Computed values

Within DFT-PBEsol, CrCuO2 (C2/m) (fixed PdCrO2 cell) is found to have a net magnetic moment μ of 0.0 μB/atom.
Mn3Co3Sn2 (P4mm) (+0.75% uniaxial strain along [100]) was studied in SevenNet-l3i5 (machine-learned potential) (remark: not the ground state), where its volume equals 14 Å3/atom.
Within MS2, beta-GaN is found to have a volume of 12 Å3/atom. As measured, GaN (P63mc) has a volume of 11.52 Å³/atom (diffraction).
HfSeTe (P2/m) (under uniaxial strain of -1.2% in the [100] direction) was studied in vdW-DF-cx, where its strain-induced change in total energy equals 0.336 meV per atom and its σ (uniaxial, tension positive) equals -0.453 GPa.
A 2D slab of ordered Sn0.5Ge0.5Bi2Te4 was studied in DFT-PBEsol (remark: doubtful: the gap is so narrow that the bands may be inverted), where its electron band mass equals 0.09 m_0.
Within revPBE, CdCaF4 (P4/mmm) ((100) in-plane biaxial strain of +1.6%) is found to have an electron band mass of 0.54 m_0.
Within DFT-r2SCAN, Pb3PtSe3Te (P4/mmm) is found to have an E_f of -0.3 eV/atom.
Within DFT-PBEsol, MoHfCaO6 (P312) is found to have a volume of 13 Å3/atom.
Within DFT-PBEsol, Ni2SbBr (P-4m2) is found to have an E_f of 0.1 eV/atom.
Within DFT-r2SCAN, FeMnGe2 (P2_1) (under uniaxial strain of -1.6% in the [100] direction) is found to have a net magnetic moment μ of 1.1 μB/atom.
A 2D slab of ordered W0.5Mo0.5O3 (in-plane εxx = εyy = -1.5%) was studied in PET-OMat-S (machine-learned potential), where its strain-induced change in total energy equals 6.001 meV per atom and its average in-plane stress σ2D (+ tensile, − compressive) equals -3.667 N/m.
Within DFT-PBEsol, PtIrSi2 (P2_1/m) ((100) in-plane biaxial strain of -0.75%) is found to have a N(E) within ~0.2 eV of EF of 0.135 states/eV per atom, a strain-induced change in total energy of 2.171 meV per atom and a mean in-plane normal stress in the tension-positive convention of -3.188 GPa.
Within DFT-PBEsol, Zr5HfN6 (P2/m) ((001) in-plane biaxial strain of -1.2%) is found to have a d_max from Zr to its first coordination shell of 2.290 Å and an ε⊥ (normal to the (001) plane) of 0.973 %.
Within DFT-PBE, MnBaSb2 (I4/mmm) (remark: not the ground state) is found to have a cell parameter a of 4.488 Å, a unit cell dimension c of 24.55 Å, a density of 5.854 g cm⁻³, a mean NN distance of 3.065 Å, a min. Sb–1NN distance of 2.740 Å and a d_max from Sb to its first coordination shell of 3.174 Å. Experimentally, it has a = 4.53, c = 24.34 Å (diffraction).
Within DFT-PBEsol, HgZnS2 (P3m1) is found to have an elastic stiffness coefficient c13 of 48.40 GPa, an elastic stiffness coefficient c33 of 128.1 GPa and an elastic stiffness coefficient c44 of 19.91 GPa.
Within DFT-PBEsol, SrSnS2 (Pmm2) is found to have an E_f of -1.3 eV/atom.
ScIn3O6 (R3) ((0001) in-plane biaxial strain of -1.5%) was studied in MACE-MPA-0+D3(BJ) (machine-learned potential), where its strain-induced change in total energy equals 5.479 meV per atom and its mean in-plane normal stress in the tension-positive convention equals -4.614 GPa.
Within PET-MAD-S 1.6 (machine-learned potential), hexagonal delafossite ScCuO2 is found to have an elastic stiffness coefficient c44 of 24.35 GPa, a Poisson's ratio from the Hill-averaged bulk and shear moduli of 0.340, an isotropic aggregate VP of 6.847 km/s, a S-wave velocity of the polycrystalline material of 3.374 km/s and a Debye temperature from elastic constants of 483.3 K.
Within DFT-PBE, FeAl2F9 (P-3m1) (-1% biaxial strain in the (0001) plane) is found to have a volume of 13 Å3/atom.
Within MACE-MPA-0 (machine-learned potential), Sn2PbBaO6 (P4/mmm) (remark: without LO-TO splitting) is found to have a highest Γ-point phonon frequency of 664 1/cm.
Within DFT-PBEsol, ZrHfCN (Pm) is found to have a volume of 12 Å3/atom.
WMoS2Se2 (Cm) (+0.75% biaxial strain in the (100) plane) was studied in r²SCAN+D3(BJ), where its cell parameter a equals 12.83 Å, its unit-cell parameter b equals 3.260 Å, its unit cell dimension c equals 11.29 Å, its density equals 7.141 g cm⁻³, its mean NN distance equals 2.446 Å and its min. S–1NN distance equals 2.395 Å.
SnInHgO4 (Pmc2_1) was studied in MACE-MPA-0 (machine-learned potential), where its volume equals 15 Å3/atom.
Within DFT-PBE, Fe2BiSbO6 (Cm) ((100) in-plane biaxial strain of +2%) is found to have a volume of 15 Å3/atom.
AlCrTiC (P3m1) was studied in DFT-PBE, where its N(E) within ~0.4 eV of EF equals 0.623 states/eV per atom.
Within DFT-PBEsol, NiPd (P-6m2) is found to have a S-wave velocity of the polycrystalline material of 2.447 km/s and a Debye temperature from elastic constants of 351.0 K.
Within PET-OMat-S (machine-learned potential), Ti2HfN3 (P-3m1) is found to have a bulk elastic modulus of 253 GPa.
TiNbCN (R3m) was studied in DFT-PBE, where its N(E) within ~0.2 eV of EF equals 0.336 states/eV per atom and its mean magnitude of the group velocity on the Fermi surface equals 6.418 10⁵ m/s.
ordered Ti1.5Zr0.5NbN3 (P3m1) was studied in DFT-PBE, where its volume equals 10 Å3/atom.
Cr2BiYO6 (R3) was studied in rVV10+U, where its hole eff. mass (directional harmonic avg.) equals 1.365 m_0 and its largest local magnetic moment (spin contribution) equals 2.982 μB.
Zn2Ge2N3Cl3 (R3) was studied in DFT-PBEsol (remark: doubtful), where its hole eff. mass (directional harmonic avg.) equals 1.473 m_0.
ordered Sn0.75Ge0.25O2 (Cmmm) (under uniaxial strain of +1% in the [010] direction) was studied in DFT-PBEsol, where its electron band mass equals 0.18 m_0.